hafnium nickel silicide HfNiSi2 (Pmm2, No. 25) / PBEsol / a: 3.724 Å / lattice parameter b: 12.76 Å / unit-cell parameter c: 4.875 Å / density ρ: 8.412 g/cc / mean NN distance: 2.432 Å
Rb2GeSe3 (C2/m, No. 12), -1.5% biaxial strain in the (001) plane / PBEsol / a: 13.72 Å / lattice parameter b: 6.977 Å / unit-cell parameter c: 10.00 Å / density ρ: 4.005 g/cc / mean NN distance: 2.691 Å / min. Ge–1NN distance: 2.307 Å [lab value: Rb2GeSe3 (C2/m): a = 13.885, b = 7.133, c = 9.984 Å (X-ray diffraction, on the paper's own axes)]
VSnS3Se (P3m1), -1.2% uniaxial strain along [1-100] / PBE+D3(BJ) / a: 3.486 Å / unit-cell parameter c: 11.56 Å / density ρ: 4.666 g/cc / mean NN distance: 2.488 Å / min. Se–1NN distance: 2.655 Å / maximum first-shell bond length around selenium: 2.655 Å
molybdenum niobium titanium oxide MoNbTi2O8 (C2/m, No. 12), at 4 GPa / PBEsol / a: 9.397 Å / lattice parameter b: 5.803 Å / unit-cell parameter c: 4.698 Å / density ρ: 5.349 g/cc / mean NN distance: 1.957 Å / min. Mo–1NN distance: 1.970 Å
ordered MoS1.25Se0.75 (Pm, No. 6), Pm order with 50% unlike pairs / PBE+D3(BJ) / a: 5.526 Å / lattice parameter b: 3.195 Å / unit-cell parameter c: 12.39 Å / density ρ: 5.928 g/cc / mean NN distance: 2.430 Å / conventional-cell β: 90.44 degrees
ordered Si2.5Ge0.5P4 (Pm, No. 6), -1.5% biaxial strain in the (010) plane / PBE / a: 9.463 Å / lattice parameter b: 3.623 Å / unit-cell parameter c: 9.486 Å / density ρ: 2.710 g/cc / mean NN distance: 2.238 Å / min. Ge–1NN distance: 2.323 Å
Al3AsSb2 (Imm2), +0.8% biaxial strain in the (001) plane / LDA / a: 4.257 Å / lattice parameter b: 12.76 Å / unit-cell parameter c: 5.907 Å / density ρ: 4.134 g/cc / mean NN distance: 2.526 Å / min. Sb–1NN distance: 2.639 Å
α-Ti, +2.25% uniaxial strain along [0001] / PBEsol / a: 2.881 Å / unit-cell parameter c: 4.692 Å / density ρ: 4.712 g/cc / mean NN distance: 2.876 Å / min. Ti–1NN distance: 2.876 Å / maximum first-shell bond length around titanium: 2.881 Å [lab value: unstrained Ti (α (hcp), P63/mmc): density 4.54 g/cm³ (293 K); unstrained Ti (α, P63/mmc): a = 2.951, c = 4.684 Å]